First-principles data

| Crystal | Space group | Case | expt. | Theory | Remark | Result |
|---|---|---|---|---|---|---|
| BiSbSe3 | - | 2D sheet | - | GGA-PBE | doubtful | VBM depth below vacuum 5.68 eV |
| Mg4Zn3O7 (magnesium zinc oxide) | Cm, No. 8 | - | - | rigid-ion Morse (force field) | - | frequency of the lowest Γ-point optical mode (negative values denote imaginary frequencies) 140.4 cm⁻¹ |
| NaYAsBr | P4/mmm, No. 123 | -2% (001) biaxial strain | - | CHGNet 0.3.0 (machine-learned potential) | - | frequency of the lowest Γ-point optical mode (negative values denote imaginary frequencies) 40.07 cm⁻¹ |
| SnPb2S3 | Immm | +3% biaxial strain in the (001) plane | - | GGA-PBEsol | - | V/N 25.9 Å³ per atom |
| Mn2PdAu intermetallic | Fm-3m, No. 225 | - | - | PET-OMat-S (machine-learned potential) | not the ground state; without LO-TO splitting | maximum zone-center phonon frequency (no LO-TO splitting) 182 cm⁻¹ |
| Ti4S4Se3Te | P3m1, No. 156 | - | - | PBE+D3(BJ) | - | formation enthalpy -1.06 eV/atom |
| K2AgBi intermetallic | Cmcm, No. 63 | +1.5% [100] uniaxial strain, lateral dimensions fixed | - | GLLB-SC | - | electron effective mass 0.21 m0 |
| sodium niobate (NaNbO3) | R3m, No. 160 | - | NaNbO3 (Pbcm): smallest direct gap = 4.45 eV (295 K, spectroscopic ellipsometry) | PBE0 | - | theoretical direct gap E_g,dir 5.576 eV |
| PdNiGeSi | Pmn21, No. 31 | -1% (100) biaxial strain | - | GGA-PBE | - | electronic density of states near the Fermi level (within about 0.2 eV) 0.326 states/eV per atom; E_strain 1.045 meV atom⁻¹; average in-plane normal stress (+ tensile, − compressive) -0.856 GPa |
| CaNa2ZrS4 (calcium sodium zirconium sulfide) | Pc, No. 7 | same cell size and shape as CaCu2ZrS4 | - | GGA-PBEsol | - | nearest-neighbor distance averaged over all atoms 2.442 angstrom; average Na-site bond length (5 nearest neighbors) 2.502 angstrom |
| γ-germanium nitride | Fd-3m, No. 227 | - | - | GGA-PBE | - | energy difference ΔE with respect to the P63/m phase 104.3 meV atom⁻¹ |
| Cd5S4Se | Cm, No. 8 | - | - | vdW-DF-cx | - | theoretical direct gap E_g,dir 0.815 eV |
| SiGeO2S2 | Cmmm, No. 65 | - | - | MACE-MPA-0 (machine-learned potential) | - | V/N 13.5 Å³ per atom |
| ZrTiSi2 (zirconium titanium silicide) | Pmn21, No. 31 | - | - | PET-OMat-S (machine-learned potential) | - | formation enthalpy -0.84 eV/atom |
| YScIn2N4 (yttrium scandium indium nitride) | Pmm2, No. 25 | [100] axis strained uniaxially by -0.8% | - | optB86b-vdW | - | E_strain 0.853 meV atom⁻¹; uniaxial stress (tension positive) -2.517 GPa |
| Ge2InSbTe5 | R3m, No. 160 | - | Ge2InSbTe5 (trigonal, P-3m1): density = 6.4356 g/cm³ (X-ray density from lattice parameters) | r2SCAN+rVV10 | - | density ρ 6.273 g/cm³; nearest-neighbor distance averaged over all atoms 2.903 angstrom; a 4.223 angstrom; cell parameter along the c axis 52.43 angstrom; average In-site bond length (6 nearest neighbors) 2.988 angstrom |